compound	symmetry	case	method	remark	electron work function [eV]	experimental value
ZrGe2	Cmcm	(010) surface, 14.9 Å film	GGA-PBEsol	-	4.26	-
indium metal(10-10)	P6_3/mmc, hexagonal	t_film = 14.5 Å	GGA-PBEsol	-	3.95	In (I4/mmm): work function 4.1 eV
Ta2NiSe5	Cmcm	sheet, 1 layer	PBE+D3(BJ)	-	4.91	-
Fe2AsI	P4mm, tetragonal	2D slab, 1L	PBE+D3(BJ)	doubtful	5.17	-
Sn8AuPd(010)	C222, orthorhombic	t_film = 17.7 Å	r²SCAN	-	4.11	-
LaCeTe6	Amm2, orthorhombic	2D slab, layer count 2	LDA	doubtful	5.07	-
ordered AlAs0.2Sb0.8(11-20)	R3m, rhombohedral	t_film = 6.4 Å	GGA-PBEsol	doubtful	5.01	-
palladium(001)	-	t_film = 7.8 Å	BLYP	-	4.92	Pd (fcc, Fm-3m): work function 5.12 eV
NiPd2IrGe2(001)	P-4m2, tetragonal	t_film = 19.3 Å	GGA-PBE	-	4.68	-
MoGeSi(100)	I4mm, tetragonal	t_film = 8.1 Å	GGA-PBE	-	4.72	-
RuTiSi(001)	Pnma, orthorhombic	t_film = 14.5 Å	GGA-PBE	-	3.61	-
In2Au(100)	P4/nmm, tetragonal	t_film = 5.3 Å	GGA-PBEsol	-	4.09	-
PtZnAs2(11-20)	R3m, rhombohedral	t_film = 6.1 Å	GGA-PBE	-	4.91	-
CoNi2Cu	Pmm2	(110) surface, 8.0 Å film	GGA-PBEsol	-	5.13	-
Sn2SeTe	R-3m	(11-20) surface, 6.5 Å film	GGA-PBEsol	-	4.32	-
AlN	-	Ge substituting for Al in a sheet, 1 in 16	GGA-PBE	doubtful: the k-mesh, or the interpolation on it, may be too coarse	2.39	-
W3Ge2Si4	Fmm2	(100) surface, 9.2 Å film	r²SCAN	-	4.41	-
AlB2-type Ga2Ca(11-20)	-	t_film = 8.6 Å	r²SCAN	-	4.04	-
CSi3(11-20)	R3m, rhombohedral	t_film = 10.0 Å	PBE+D4	-	4.72	-
WTaSi4(010)	Cmmm, orthorhombic	t_film = 4.0 Å	r²SCAN	-	4.49	-
ferrous selenide	P4/nmm, tetragonal	2D slab, layer count 3	revPBE	doubtful	4.10	FeSe (P4/nmm): work function 5.05 eV (on the (001) face, by laser photoemission, on a cleaved crystal)
PdNiSi2	-	(010) film, about 12 Å thick (on the ordered crystal's own axes), with Ru for the outermost Pd	GGA-PBEsol	-	4.34	-
RhLaSi3(100)	I4mm, tetragonal	t_film = 6.4 Å	r²SCAN	-	3.89	-
B1 zinc monoxide(110)	-	t_film = 10.6 Å	PBEsol+D3(BJ)	-	5.15	ZnO (wurtzite, P63mc): work function 4.08 eV